AsNbO4 (P-1), neutral niobium self-interstitial (Nb_i), 36-atom cell / HSE06+D3(BJ) (remark: doubtful) / calculated largest energy gap near the Fermi level: 1.724 eV
Ruddlesden-Popper dibarium stannate (I4/mmm) / WC / calculated largest energy gap near the Fermi level: 2.655 eV / calculated occupied-unoccupied gap: 2.655 eV
LiMoS2 (P-1), selenium incorporated on the sulfur sublattice (Se_S) (site 3 of 4), 1 in 24 / DD-RSH-CAM / calculated largest energy gap near the Fermi level: 1.599 eV / calculated occupied-unoccupied gap: 1.599 eV
ordered Sn0.1Si0.9 (Cm) / HSE06 hybrid DFT / calculated largest energy gap near the Fermi level: 0.712 eV / calculated occupied-unoccupied gap: 0.712 eV
Cd5ZnS3Se3 (Pm) / HSE06 hybrid DFT / calculated largest energy gap near the Fermi level: 1.788 eV / calculated occupied-unoccupied gap: 1.788 eV
Mg2Cd2HgTe5 (Cm), phosphorus incorporated on the tellurium sublattice (P_Te) (next to 2 Hg and 2 Mg), 1 in 15 / DFT (PBEsol) / calculated largest energy gap near the Fermi level: 1.022 eV / calculated occupied-unoccupied gap: 0.000 eV
LiCaMgSiN3 (C2/m), O substituting for N (4-fold site), 1 in 12 / HSE06 hybrid DFT / calculated largest energy gap near the Fermi level: 2.462 eV / calculated occupied-unoccupied gap: 1.113 eV / cell spin magnetic moment: 1 μ_B / largest atomic spin magnetic moment: 0.062 μ_B; vs experiment: LiCaMgSiN3 (C2/m): band gap 4.6 eV (powder, doped, UV/vis reflectance edge)
Sn2Ge6Se7Te (Cm), indium incorporated on the germanium sublattice (In_Ge) (site 1 of 5), 1 in 12 / HSE06 hybrid DFT / calculated largest energy gap near the Fermi level: 0.614 eV / calculated occupied-unoccupied gap: 0.000 eV
HgZn3Te4 (R3m) / vdW-DF-cx / calculated largest energy gap near the Fermi level: 0.270 eV / calculated occupied-unoccupied gap: 0.270 eV
GaAl2N3 (C2/m) / DD-r2SCANH / calculated largest energy gap near the Fermi level: 4.955 eV / calculated occupied-unoccupied gap: 4.955 eV; vs experiment: GaAl2N3 (alloy, P63mc): band gap 4.87 eV (film, optical transmittance and reflectance)
Zn3Al2O6 (R3m), neutral missing zinc atom (v_Zn) (site 1 of 3), 44-atom cell / DD-RSH-CAM (remark: doubtful) / calculated largest energy gap near the Fermi level: 2.880 eV
Ba2LaTaO6 (R-3), magnesium incorporated on the barium sublattice (Mg_Ba), 25% Mg / HSE06 hybrid DFT / calculated largest energy gap near the Fermi level: 5.125 eV / calculated occupied-unoccupied gap: 5.125 eV
MgZn2S2Te (Imm2), calcium incorporated on the magnesium sublattice (Ca_Mg), 1 in 5 / HSE06 hybrid DFT / calculated largest energy gap near the Fermi level: 1.950 eV / calculated occupied-unoccupied gap: 1.950 eV
In5AlNP5 (Cm), neutral In vacancy (site 1 of 5), 24-atom cell / HSE06 hybrid DFT (remark: doubtful: the moment doesn't fit the electron count, so bands are partly filled on this k-mesh) / calculated largest energy gap near the Fermi level: 0.552 eV / calculated occupied-unoccupied gap: 0.000 eV / cell spin magnetic moment: 2.501 μ_B / largest atomic spin magnetic moment: 0.714 μ_B
Mg4HfSnO8 (F-43m), neutral missing magnesium atom (v_Mg), 28-atom cell / HISS / calculated largest energy gap near the Fermi level: 2.174 eV / calculated occupied-unoccupied gap: 2.025 eV / cell spin magnetic moment: 2 μ_B / largest atomic spin magnetic moment: 0.509 μ_B
Al4NP3 (Amm2), gallium incorporated on the aluminum sublattice (Ga_Al) (next to 4 P), 1 in 24 / HSE06 hybrid DFT / calculated largest energy gap near the Fermi level: 0.375 eV / calculated occupied-unoccupied gap: 0.375 eV